Computed values

zinc-blende AlAs [F-43m] was studied in HSE06@PBE, where its theoretical band gap equals 2.09 eV. Experiment gives it a band gap of 2.16 eV (298 K).
A7 antimony (+2% biaxial strain in the (10-10) plane, other dimensions held) was studied in WC, where its theoretical band gap equals 0.00 eV. In the lab, unstrained Sb (amorphous) shows a band gap of 0.1 eV.
hexagonal ruthenium aluminide [P-6m2] (on the lattice of RuCu) was studied in r2SCAN, where its theoretical band gap equals 0.00 eV. In the lab, unstrained RuAl (Pm-3m) shows a band gap of 0 eV (metallic, no gap).
AlB2-type yttrium diboride (at 12 GPa) was studied in LDA, where its theoretical band gap equals 0.00 eV. As measured, YB2 (P6/mmm) at ambient pressure has a band gap of 0 eV (metallic, no gap).
rhombohedral aluminum carbide (-1.6% biaxial strain in the (0001) plane) was studied in PBE+D3, where its theoretical band gap equals 1.28 eV. When unstrained Al4C3 (R-3m) is measured, the band gap is 2.3 eV (single crystal, optical absorption).
wurtzite aluminum antimonide was studied in LAK, where its theoretical band gap equals 1.45 eV. In the lab, AlSb (F-43m) shows a band gap of 1.62 eV (300 K).
Within PBE+D3, B1 magnesium oxide (-0.8% uniaxial strain along [001]) is found to have a theoretical band gap of 4.82 eV. Experimentally, unstrained MgO (rock-salt, Fm-3m) has a band gap of 7.8 eV (approximate).
Within r2SCAN, tetragonal GaBAs2 [P-4m2] is found to have a theoretical band gap of 0.76 eV.
cubic potassium fluoride [Fm-3m] (at 10 GPa) was studied in GW (G₀W₀@PBE), where its theoretical band gap equals 10.93 eV. As measured, KF (rock salt, Fm-3m) at ambient pressure has a band gap of 10.8 eV (mostly low-temperature values).
cubic ordered Hf0.75Ti0.25N [Pm-3m] was studied in vdW-DF-cx, where its theoretical band gap equals 0.00 eV.
trigonal HfV2N3 [P-3m1] was studied in PBEsol, where its theoretical band gap equals 0.00 eV.
Within PBE, AgAl3 [P63/mmc] (on the lattice of IrAl3) is found to have a theoretical band gap of 0.00 eV.
cubic rubidium chloride [Pm-3m] (on the lattice of CsCl) was studied in PBEsol0, where its theoretical band gap equals 6.45 eV. In experiments on unstrained RbCl (Fm-3m), the band gap is 8.5 eV.
Within HSE06@PBE, rock-salt CsF [Fm-3m] is found to have a theoretical band gap of 7.53 eV. When it is measured, the band gap is 9.9 eV (rocksalt).
Within GW (G₀W₀@PBE), zinc-blende boron phosphide is found to have a theoretical band gap of 1.94 eV. Measurements on it find a band gap of 2.0 eV (zinc blende).
rhombohedral ordered Sn0.25Si0.75 [R3m] was studied in HSE06@PBE, where its theoretical band gap equals 0.63 eV.